First-principles data

crystal & symmetry & system & method & remark & result & observed \\
\hline
monoclinic Ge4C & C2/m, no. 12 & (1 1 0) slab, 3.6 Å thick film & DFT (r2SCAN) & - & γ_surf 0.77 J/m² & - \\
tetragonal Sc3PtNi2 & P4/mmm, no. 123 & (1 0 1) slab, 12.0 Å thick film & HISS & - & vacuum work function 3.35 eV & - \\
L12 FePt3 & Pm-3m, no. 221 & substitutional Rh impurity at the Fe site, on 1 of 8 sublattice sites & TM & not the ground state & density of electronic states g(E) within roughly 0.4 eV on either side of the Fermi level 1.027 states/eV per atom; degree of spin polarisation around E_F -27.50 %; net magnetic moment of the simulation cell (spin only) 30.04 μB; maximum spin magnetic moment on a single atom 3.339 μB & - \\
monoclinic HfTaNbTe6 & Cm, no. 8 & - & rev-vdW-DF2 & - & density of electronic states g(E) within roughly 0.4 eV on either side of the Fermi level 0.557 states/eV per atom; energy relative to the composition-weighted average of HfTa2Te6 and HfNb2Te6 in their C2/m forms -1.893 meV atom⁻¹ & - \\
Hf2RhZn & - & slab model of the (110) surface, ~9 Å thick, outermost Rh replaced by Ir & DFT (PBEsol) & - & density of electronic states g(E) within roughly 0.2 eV on either side of the Fermi level 0.785 states/eV per atom & - \\
pyrite-type PbO2 & Pa-3 & Hf substituting for Pb, 1 in 8 & SCAN & - & substitution energy -8.22 eV & - \\
rhombohedral Mg4PtSi2 & R-3m, no. 166 & (11-20) slab, 4.4 Å thick film & hybrid DFT (HSE06) & - & vacuum work function 3.64 eV & - \\
tetragonal La5CSe4 & I4, no. 79 & neutral interstitial La, periodic cell with 40 atoms & hybrid DFT (HSE06) & - & density of electronic states g(E) within roughly 0.4 eV on either side of the Fermi level 0.373 states/eV per atom & - \\
monoclinic Y6AsS5 & C2/m, no. 12 & - & DFT (r2SCAN) & - & average distance from Y to its 6 nearest neighbors 2.790 Å & - \\
rhombohedral Ti5Pt5Ge3Si2 & R3m, no. 160 & - & optB86b-vdW & doubtful: it includes the strain energy of another functional's geometry & ΔE_f -0.89 eV/atom & - \\
monoclinic IrInO4 & P2/c, no. 13 & (0 0 1) slab, 10.6 Å thick film & SevenNet-l3i5 (machine-learned potential) & - & γ_surf 1.06 J/m² & - \\
trigonal GeSb4Se7 & P-3m1, no. 164 & substitutional Te impurity at the Se site (site 3 of 4), on 1 of 28 sublattice sites & r2SCAN+rVV10 & - & substitution energy 0.22 eV & - \\
hexagonal Ti4AuInN2 & P-6m2, no. 187 & neutral Au vacancy, periodic cell with 32 atoms & DFT (r2SCAN) & - & mean outward displacement of first-shell atoms from the defect site -0.012 Å; maximum host-atom displacement Δr_max 0.036 Å & - \\
orthorhombic Pd6Au5In & Immm, no. 71 & (0 0 1) slab, 6.2 Å thick film & DFT (r2SCAN) & doubtful & density of electronic states g(E) within roughly 0.2 eV on either side of the Fermi level 0.355 states/eV per atom & - \\
orthorhombic Mg5Rh6Te & Cmmm, no. 65 & (0 1 0) slab, 13.1 Å thick film & DFT (r2SCAN) & - & density of electronic states g(E) within roughly 0.2 eV on either side of the Fermi level 0.394 states/eV per atom & - \\
monoclinic In3Ga3AsP5 & Pm, no. 6 & - & DFT (PBEsol) & - & calculated Vickers hardness (empirical relation) 4.329 GPa; polycrystalline longitudinal sound velocity 4.836 km s⁻¹; transverse sound velocity v_t of the polycrystalline aggregate 2.533 km s⁻¹; Debye temperature Θ_D from the average sound velocity 291.4 K & - \\
hexagonal HfIrGe & P63mc, no. 186 & (11-20) slab, 10.6 Å thick film & DFT (r2SCAN) & - & average nearest-neighbor distance 2.554 Å; extent of the slab's atomic coordinates along the surface normal 8.969 Å; separation of the closest pair of atoms 2.475 Å & - \\
tetragonal Y4CSn2 & I4/mmm, no. 139 & (1 0 0) slab, 11.8 Å thick film & HISS & - & theoretical energy gap 0.00 eV & - \\
Cs2TaCl6 & P-3m1 & - & MS1 & - & V/N 32.1 Å^3/atom & Cs2TaCl6 (Fm-3m): volume = 30.10 Å³/atom (200 K, diffraction) \\
tetragonal FeRh2Al3 & P4/mmm, no. 123 & - & SevenNet-0 (machine-learned potential) & - & ΔE_f -0.88 eV/atom & - \\
ZrBrCl & - & nanosheet & hybrid DFT (HSE06) & - & electron affinity 3.72 eV & - \\
Ba3In2Ge2 & Immm & (100) surface, 6.7 Å film & WC & - & vacuum work function 2.23 eV & - \\
Rh4Pt5 & - & slab model of the (110) surface, around 12 Å thick, {100} surface in the parent cubic setting, substitutional Ir on the outermost Pt sites & DFT (PBEsol) & - & density of electronic states g(E) within roughly 0.2 eV on either side of the Fermi level 1.568 states/eV per atom & - \\
TiS2 & P63mc & sheet, 1 layer & DFT (LDA) & doubtful: it includes the strain energy of another functional's geometry & ΔE_f -1.41 eV/atom & - \\
2H-Au & - & (11-20) slab, 5.7 Å thick film & DFT (PBEsol) & doubtful & density of electronic states g(E) within roughly 0.2 eV on either side of the Fermi level 0.482 states/eV per atom & - \\
tetragonal FeCu2Al4 & I4/mmm, no. 139 & - & DFT (LDA) & doubtful: it includes the strain energy of another functional's geometry & ΔE_f -0.30 eV/atom & - \\
PtTa2S6 & C2/m & As substituting for S (site 1 of 3), 1 in 18 & rVV10 & - & density of electronic states g(E) within roughly 0.4 eV on either side of the Fermi level 0.175 states/eV per atom & - \\
orthorhombic Mn2Fe2Co3 & Imm2, no. 44 & - & DFT (PBEsol) & doubtful & V/N 10.3 Å^3/atom & - \\
orthorhombic Rb3TaSe2Po2 & Fmm2, no. 42 & (1 1 0) slab, 21.2 Å thick film & DFT (LDA) & doubtful: the cell isn't fully relaxed & γ_surf 0.25 J/m² & - \\
monoclinic GaAl3P2Sb2 & Cm, no. 8 & - & DFT (PBEsol) & - & V/N 24.3 Å^3/atom & - \\
ErAu2In & Fm-3m & (110) surface, 4.9 Å film & DFT (PBEsol) & - & density of electronic states g(E) within roughly 0.2 eV on either side of the Fermi level 2.088 states/eV per atom; degree of spin polarisation around E_F -82.26 %; maximum spin magnetic moment on a single atom 2.400 μB & - \\
ilmenite ZnSnO3 & - & substitutional Zr impurity at the Zn site, on 1 of 8 sublattice sites & DFT (r2SCAN) & - & lattice constant a 5.350 Å; length of lattice vector c 14.32 Å; average distance from the impurity site to the 6 nearest atoms 2.108 Å; change in cell volume per atom 3.806 % & - \\